formula  symmetry  system  functional  V/N [Å³/atom]  experiment
SbSe3  P4/mmm  -  PBEsol  23.6  -
Si₃Ge₅  P4̄3m, cubic  -  PBE  22.5  -
Al₈NAs₄Sb₃  P3m1, trigonal  0.5 GPa  PET-OMat-S (machine-learned potential)  23.9  -
Sn₂Ni₂Cu₃Ag  Amm2, orthorhombic  16 GPa  MACE-MPA-0 (machine-learned potential)  13.3  -
tetragonal lead titanate  P4mm, tetragonal  -  r²SCAN  13.2  volume = 12.67 Å³/atom (158 K, diffraction)
emplectite BiCuS₂  -  -3% uniaxial deformation along [100]  PET-OMAD-S (machine-learned potential)  21.0  unstrained BiCuS2 (Pnma): volume = 21.85 Å³/atom (diffraction)
La2Co3  Cmce  -2% biaxial strain in the (001) plane  PET-OMat-S (machine-learned potential)  18.8  unstrained La2Co3 (Cmce): volume = 19.59 Å³/atom (diffraction)
Na6ZnGe2  C2/m  -  PBEsol  24.7  -
ZrHfN2  P4/mmm  -  MACE-MPA-0 (machine-learned potential)  11.9  -
PbSnSe2  P4/mmm  -  PET-OMat-S (machine-learned potential)  29.0  -
Ba3Ti2SnO9  Cmmm  -1.2% uniaxial strain along [100]  r2SCAN+D3(BJ)-ATM  13.0  -
WTaS₂Te₂  Cm, monoclinic  +3% uniaxial deformation along [010]  r2SCAN+D3(BJ)  22.4  -
nickel selenide  P4₂/mmc, tetragonal  -  r2SCAN+rVV10  18.3  NiSe (P63/mmc): volume = 15.51 Å³/atom (diffraction)
SnTiSr₂O₆  I4/m, tetragonal  +1% uniaxial deformation along [001]  SevenNet-l3i5 (machine-learned potential)  13.0  -
Cs2SeBr6  Fm-3m  -  MACE-MPA-0+D3(BJ) (machine-learned potential)  35.0  -
In₂PAs  P3m1, trigonal  -  PBE  28.0  -